Simulation summary

| Crystal | Symmetry | System | Method | Volume [Å³/atom] | experimental value |
|---|---|---|---|---|---|
| α-quartz SiO2 | P3221, trigonal | -3% biaxial strain in the (0001) plane | RPBE | 13 | unstrained SiO2 (P3121): volume = 12.58 Å³/atom (diffraction) |